Calculated properties

[DFT-r2SCAN] ScRu2C2 (Pbcm): volume = 11.3 Å^3/atom
[r2SCAN+U] FeAlF5 (C2/c, monoclinic): volume = 11.6 Å^3/atom [expt.: FeAlF5 (Immm): volume 11.71 Å³/atom (diffraction)]
[DFT-r2SCAN] RhH3 (Immm, orthorhombic), no spin: volume = 6.8 Å^3/atom
[DFT-PBE] KBrO3 (R3m, rhombohedral): volume = 18.8 Å^3/atom [expt.: volume 16.95 Å³/atom (diffraction)]
[r2SCAN+rVV10] K2Te7 (R-3, rhombohedral): volume = 34.9 Å^3/atom
[DFT-r2SCAN] La2TiO5 (I4mm, tetragonal): volume = 14.6 Å^3/atom [expt.: La2TiO5 (Pnma): volume 15.32 Å³/atom (diffraction)]
[DFT-r2SCAN] NaNO2 (Imm2): volume = 13.0 Å^3/atom [expt.: volume 13.00 Å³/atom (30 K, diffraction)]
[r2SCAN+rVV10] Rb2AgCuF6 (P4/mbm, tetragonal): volume = 15.2 Å^3/atom
[DFT-r2SCAN] Zr2TiB6 (P6/mmm, hexagonal): volume = 9.8 Å^3/atom
[r2SCAN+rVV10] Rb4Ru3Cl12 (R-3m, rhombohedral): volume = 25.1 Å^3/atom
[r2SCAN+rVV10] K3Sc3Zr2O10 (Cmcm, orthorhombic): volume = 15.3 Å^3/atom
[r2SCAN+rVV10] PdI2Br (C2/c, monoclinic): volume = 30.7 Å^3/atom